Computed values

Task: estimate the DFT (PBE) result for SnSi3Ge4 (space group P-43m) (-2% isotropic strain within the (001) plane).
Answer: cell volume per atom 23.3 Å³ per atom

Q: What does DFT (PBEsol) give for YSc6N7 (space group R-3m) (-1% isotropic strain within the (0001) plane)?
A: The out-of-plane strain normal to (0001) is 0.468 %.

Task: estimate the CHGNet 0.3.0 (machine-learned potential) result for In2Ga3AlAs6 (space group P3m1) (+1% isotropic strain within the (0001) plane).
Answer: cell volume per atom 25.8 Å³ per atom

Q: What does HSE06@PBE give for Cs2SiCl2F4 (space group I4/mmm) (+1% isotropic strain within the (110) plane)?
A: The calculated E_gap is 6.96 eV.

Q: What does non-SCC DFTB (tight binding) give for low cristobalite (SiO2)?
A: The cell volume per atom is 13.5 Å³ per atom.
Experimentally, it has a volume of 14.11 Å³/atom (10 K, diffraction).

Task: estimate the PBE+D3(BJ) result for cubic BaCl2.
Answer: calculated minimum direct energy gap 5.653 eV

Task: estimate the GFN1-xTB (tight binding) result for SiGe (space group C2/m) (-0.75% isotropic strain within the (100) plane).
Answer: calculated minimum direct energy gap 0.676 eV

Task: estimate the DFT (PBE) result for B3NSb2 (space group P3m1).
Answer: calculated E_gap 0.00 eV

Task: estimate the PET-OMat-S+D3(BJ) (machine-learned potential) result for macedonite (PbTiO3) (ε_[110] = -1.6%, uniaxial).
Answer: cell volume per atom 13.1 Å³ per atom
When unstrained PbTiO3 (P4mm) is measured, the volume is 12.62 Å³/atom (298 K, diffraction).

Task: estimate the r2SCAN meta-GGA result for Pb3N2P2 (space group Pm).
Answer: near-Fermi-level density of states (DOS, window half-width ≈ 0.4 eV) 0.240 states/eV per atom

Q: What does DFT (PBEsol) give for Ni2ZnC (space group Fm-3m)?
A: The lowest optical phonon frequency at Γ (imaginary shown as negative) is -259.5 1/cm.

Q: What does DFT (PBEsol) give for TaNbN (space group Cm) (+3% isotropic strain within the (001) plane)?
A: The a is 5.418 Å, the cell length b is 9.386 Å, the lattice constant c is 4.810 Å, the calculated density is 11.72 g/cc, the mean nearest-neighbour distance is 2.163 Å and the shortest Nb–neighbor distance in the first coordination shell is 2.170 Å.

Q: What does TPSS give for AlB7N8 (space group Pmm2)?
A: The calculated minimum direct energy gap is 2.873 eV.

Q: What does PBE+D3(BJ) give for AlScO3 (space group P3m1)?
A: The cell volume per atom is 11.1 Å³ per atom.
In experiments on AlScO3 (Pnma), the volume is 9.30 Å³/atom (diffraction).

Task: estimate the DFT (PBEsol) result for K3BrI2 (space group P4/mmm).
Answer: E_f -1.64 eV/atom

Q: What does SevenNet-0 (machine-learned potential) give for AgScF4 (space group R-3m)?
A: The E_f is -2.88 eV/atom.

Q: What does DFT (PBEsol) give for C54 TiSi2 (space group Fddd) (at 12 GPa)?
A: The lowest optical phonon frequency at Γ (imaginary shown as negative) is 205.8 1/cm.

Task: estimate the MACE-MPA-0 (machine-learned potential) result for SrO (space group P6_3/mmc) (P63/mmc starting geometry).
Answer: E_f -2.81 eV/atom
Experiment gives SrO (NaCl type, Fm-3m) a formation enthalpy of -592 kJ/mol, or -3.068 eV/atom (298 K).

Task: estimate the WC result for TiPtTe4 (space group P2/m) (at 6 GPa).
Answer: near-Fermi-level density of states (DOS, window half-width ≈ 0.2 eV) 0.603 states/eV per atom and max. atomic spin moment ms 0.001 μ_B

Q: What does PET-MAD-S 1.6 (machine-learned potential) give for CsTlI2 (space group P-3m1)?
A: The lowest optical phonon frequency at Γ (imaginary shown as negative) is 30.59 1/cm.

Q: What does r2SCAN meta-GGA give for Cu3NbSe2S2 (space group Cmm2) (+1% biaxial strain in the (001) plane, other dimensions held)?
A: The mean nearest-neighbour distance is 2.356 Å, the shortest Se–neighbor distance in the first coordination shell is 2.440 Å and the largest Se–ligand distance in the first coordination shell is 2.494 Å.

Q: What does DFT (PBE) give for PtPdSi4 (space group R-3m) (sheared by +1.5% between the [1-100] and [0001] axes)?
A: The calculated E_gap is 0.00 eV.

Task: estimate the LAK result for RuRh2Co3 (space group P3m1).
Answer: magnetization M 1.02 μ_B/atom

Q: What does CHGNet 0.3.0+D3(BJ) (machine-learned potential) give for wurtzite ZnS?
A: The lowest optical phonon frequency at Γ (imaginary shown as negative) is 85.35 1/cm.